Simulation summary

When YTaO<sub>4</sub> in P2<sub>1</sub> (+2.4% biaxial strain in the (001) plane) is calculated with HSE06@PBE, the calculated E<sub>g</sub> (direct) is 5.048 eV. Experimentally, unstrained YTaO4 (C2/c) has a band gap of 5.0 eV (transmittance).
We ran HSE06@PBE on In<sub>2</sub>GaYN<sub>4</sub> in Pm (+1% uniaxial strain along [001]) and found that its calculated band gap is 1.61 eV.
We ran GW (G₀W₀@PBE) on Cu<sub>2</sub>ScGaO<sub>4</sub> in P-3m1 and found that its calculated E<sub>g</sub> (direct) is 2.861 eV.
When SnReTe<sub>4</sub> in P-6m2 is calculated with rSCAN, the electronic density of states near the Fermi level (within about 0.2 eV) is 0.654 states/eV per atom.
We ran GGA-PBEsol on Ni<sub>2</sub>ZnGe in Fm-3m (at 6 GPa) and found that its a-axis length is 5.668 Å, its mass density is 9.314 g/cm3, its mean nearest-neighbour distance is 2.455 Å, its minimum first-shell distance around Ge is 2.455 Å, its maximum first-shell Ge–neighbour separation r<sub>max</sub> is 2.455 Å and its ΔV/V is -3.073 %.
When Ru<sub>4</sub>RhCo<sub>3</sub> in Pmm2 is calculated with GGA-PBEsol, the cell volume per atom is 12.2 Å³ per atom.
When AuSbAsCl in R3m is calculated with GGA-PBEsol, the cell volume per atom is 23.6 Å³ per atom.
When Ba<sub>2</sub>ZrSnO<sub>6</sub> in P4/mmm is calculated with LDA (remark: without LO-TO splitting), the highest phonon wavenumber at q = 0 (without LO–TO splitting) is 741 cm^-1.
We ran HSE06@PBE on beta-quartz GeO<sub>2</sub> (at 8 GPa) and found that its calculated E<sub>g</sub> (direct) is 5.532 eV. Experiment gives GeO2 (rutile, P42/mnm) at ambient pressure a band gap of 4.68 eV.
When WC-type NbN is calculated with GGA-PBE, the incompressibility is 314 GPa. As measured, NbN (hexagonal epsilon-NbN, P63/mmc) has a bulk modulus of 360 GPa (powder, synchrotron XRD in diamond-anvil cell).
We ran GGA-PBE on GeSiO4 in Cmmm (+3% uniaxial strain along [010]) and found that its maximum first-shell Si–neighbour separation r<sub>max</sub> is 1.837 Å and its mean lateral strain ε<sub>lat</sub> is -0.178 %.
When CaZnF2I2 in R-3m is calculated with PBE0@PBE, the calculated E<sub>g</sub> (direct) is 5.560 eV.
We ran LDA on AlNb in P4/mmm (on the lattice of AlMn) and found that its electronic density of states near the Fermi level (within about 0.2 eV) is 0.540 states/eV per atom.
We ran vdW-DF-cx on NbVN<sub>2</sub> in Pmm2 and found that its electronic density of states near the Fermi level (within about 0.2 eV) is 0.132 states/eV per atom.
We ran GGA-PBE on ordered InSe<sub>0.25</sub>S<sub>0.75</sub> in Pm and found that its electron effective mass m* is 0.23 mₑ.
We ran TPSS on Ba<sub>2</sub>ZrSi<sub>2</sub>O<sub>8</sub> in P4bm (+3% biaxial strain in the (001) plane) and found that its electron effective mass m* is 0.50 mₑ.
We ran PBE0@PBE on Cs<sub>2</sub>NaInF<sub>6</sub> in Fm-3m and found that its calculated E<sub>g</sub> (direct) is 8.287 eV.
We ran GGA-PBEsol on 4H-BaMnO<sub>3</sub> (+3% biaxial strain in the (11-20) plane, other dimensions held) (remark: not the ground state) and found that its hole eff. mass (directional harmonic avg.) is 2.063 mₑ, its highest spin magnetic moment among all atomic sites is 2.437 Bohr magnetons and its average of the two in-plane principal stresses (tension taken as positive) is 8.663 GPa. Experimentally, BaMnO3 (P63cm) has an ordered moment of 1.31 μB (for Mn, at 1.7 K, by neutron diffraction, on a powder).
We ran GGA-PBE on monoclinic Li<sub>2</sub>ZrO<sub>3</sub> (+3% biaxial strain in the (001) plane, other dimensions held) and found that its strain energy is 12.25 meV atom⁻¹ and its average of the two in-plane principal stresses (tension taken as positive) is 6.324 GPa.
When CsAgMoS4 in F-43m is calculated with r²SCAN, the ΔE<sub>f</sub> is -0.64 eV/atom.
When ordered InP<sub>0.25</sub>As<sub>0.5</sub>Sb<sub>0.25</sub> in P3m1 (P3m1 order with 10% unlike pairs) is calculated with r²SCAN, the E − E(P3m1 order, 20% unlike pairs) is 0.046 meV atom⁻¹.
We ran revPBE on CsCl-type TaMo (+0.5% biaxial strain in the (111) plane) and found that its electronic density of states near the Fermi level (within about 0.2 eV) is 0.661 states/eV per atom, its mean magnitude of the group velocity on the Fermi surface is 7.182 10⁵ m/s, its strain energy is 0.777 meV atom⁻¹ and its average of the two in-plane principal stresses (tension taken as positive) is 1.349 GPa.
When SnHfSiO<sub>6</sub> in P2 (-1% biaxial strain in the (001) plane) is calculated with HSE06@PBE, the calculated band gap is 5.16 eV.
When Ta<sub>2</sub>NbCo<sub>9</sub> in P4/mmm (at 5 GPa) is calculated with GGA-PBE, the ΔV/V is -1.949 %.
We ran r²SCAN on CaMg<sub>2</sub>Pb in P4/mmm (on the lattice of SrMg2Pb) and found that its electronic density of states near the Fermi level (within about 0.2 eV) is 0.474 states/eV per atom and its mean magnitude of the group velocity on the Fermi surface is 7.197 10⁵ m/s.
We ran Buckingham (force field) on rutile (TiO<sub>2</sub>) (+1% uniaxial strain along [001]) and found that its strain energy is 1.140 meV atom⁻¹ and its σ (uniaxial, tension positive) is 3.601 GPa.
We ran PBE+D3(BJ) on SnZrS<sub>4</sub> in P-3m1 and found that its ΔE<sub>f</sub> is -1.10 eV/atom.
We ran revPBE on half-Heusler IrMnSb (+2.4% uniaxial strain along [001]) and found that its calculated band gap is 0.00 eV.
We ran GGA-PBE on Ta<sub>3</sub>Nb<sub>4</sub>N<sub>7</sub> in I4/mmm (I4/mmm order with 19% unlike pairs) and found that its cell volume per atom is 10.8 Å³ per atom.
When CdSnSiGeO<sub>7</sub> in P1 (+2.4% uniaxial strain along [010]) is calculated with r²SCAN, the a-axis length is 4.718 Å, the lattice parameter b is 5.618 Å, the cell parameter along the c axis is 5.490 Å, the mass density is 5.331 g/cm3, the mean nearest-neighbour distance is 1.762 Å and the minimum first-shell distance around O is 1.613 Å.
When Ga<sub>2</sub>AlP<sub>3</sub> in Cmc2<sub>1</sub> (Cmc21 order with 33% unlike pairs) is calculated with MACE-MPA-0 (machine-learned potential), the cell volume per atom is 20.9 Å³ per atom.
When V3O4 in Fd-3m is calculated with r²SCAN (remark: not the ground state), the magnetic moment per atom is 0.43 μB/atom.